First-principles data

As$_{5}$Ge$_{2}$InZn$_{2}$ (space group C222$_{1}$, no. 20) by r2SCAN+rVV10 → volume 23.4 Å³ per atom
O$_{5}$Rb$_{6}$Zn$_{2}$ (space group C2/m, no. 12) by r2SCAN+rVV10 → volume 21.7 Å³ per atom
Ba$_{2}$HgO$_{6}$W (space group R$\bar{3}$, no. 148) by DFT (r2SCAN) → volume 15.1 Å³ per atom
C$_{2}$ILa$_{2}$ (space group Pnma, no. 62) by DFT (r2SCAN) → volume 24.2 Å³ per atom
CrCl2 (space group Pnnm) by r2SCAN+rVV10 → volume 22.1 Å³ per atom [experimental value: volume 23.00 Å³/atom (diffraction)]
Hf3Ta2Ga3H (space group P63/mcm) by DFT (r2SCAN) → volume 16.2 Å³ per atom
Ge$_{2}$Zr (space group Cmcm, no. 63) by r2SCAN+rVV10 → volume 18.1 Å³ per atom [experimental value: volume 17.78 Å³/atom (diffraction)]
K3BN2 (space group R-3c) by DFT (r2SCAN) → volume 19.1 Å³ per atom
alpha-OPb (space group P4/nmm, no. 129) by HSE06+D3 → volume 19.1 Å³ per atom [experimental value: volume 19.68 Å³/atom (77 K, diffraction)]
NiBeSi3 (space group R3m) by DFT (r2SCAN) → volume 15.2 Å³ per atom
K$_{2}$O$_{2}$Zn (space group Ibam, no. 72) by hybrid DFT (HSE06) → volume 17.0 Å³ per atom
AgBa$_{2}$Sb (space group Fm$\bar{3}$m, no. 225) by r2SCAN+rVV10 → volume 35.2 Å³ per atom
ScSe$_{3}$Y (space group Cmcm, no. 63) by r2SCAN+D4 → volume 23.4 Å³ per atom
CaCdS2 (space group P4/mmm) by hybrid DFT (HSE06) → volume 21.7 Å³ per atom
beta-BH$_{4}$Na (space group P4$_{2}$/nmc, no. 137) by DFT (r2SCAN) → volume 8.9 Å³ per atom
Li3Cu2In5O10 (space group R3m) by DFT (r2SCAN) → volume 12.6 Å³ per atom
HNiTi (space group P4/mmm, no. 123) by DFT (r2SCAN) → volume 9.6 Å³ per atom
Be$_{2}$Co$_{2}$Th (space group I4/mmm, no. 139) by DFT (PBEsol) → volume 13.2 Å³ per atom
LaO$_{4}$Ta (space group C2/c, no. 15) by DFT (r2SCAN) → volume 13.8 Å³ per atom [experimental value: LaO4Ta (Cmc21): volume 13.61 Å³/atom (diffraction)]
anglesite (PbSO4) (space group Pnma) by hybrid DFT (HSE06) → volume 13.8 Å³ per atom
Br$_{2}$H$_{3}$NSn (space group Cm, no. 8) by r2SCAN+rVV10 → volume 18.8 Å³ per atom
RbLiTiO3 (space group Cmcm) by DFT (PBEsol) → volume 13.0 Å³ per atom
CsF$_{6}$Ta (space group R$\bar{3}$, no. 148) by DFT (r2SCAN) → volume 18.2 Å³ per atom
AsO$_{6}$Sb$_{3}$ (space group P$\bar{1}$, no. 2) by r2SCAN+rVV10 → volume 16.6 Å³ per atom
half-Heusler RuSbZr by r2SCAN+rVV10 → volume 20.8 Å³ per atom
AgLaO$_{2}$ (space group R$\bar{3}$m, no. 166) by DFT (r2SCAN) → volume 19.4 Å³ per atom
Ho$_{2}$Sb$_{5}$ (space group P2$_{1}$/m, no. 11) by r2SCAN+rVV10 → volume 27.9 Å³ per atom [experimental value: volume 27.37 Å³/atom (diffraction)]
BaCa$_{2}$NP (space group Cc, no. 9) by DFT (PBEsol) → volume 23.6 Å³ per atom
I$_{2}$Pb$_{2}$Te (space group P$\bar{3}$m1, no. 164) by vdW-DF3-opt2 → volume 39.1 Å³ per atom
CsRu2As2 (space group I4/mmm) by DFT (r2SCAN) → volume 24.4 Å³ per atom
α-CaAlF5 (space group C2/c) by r2SCAN+rVV10 → volume 12.9 Å³ per atom [experimental value: volume 13.09 Å³/atom (diffraction)]
CaNNbO$_{2}$ (space group P4bm, no. 100) by r2SCAN+rVV10 → volume 12.3 Å³ per atom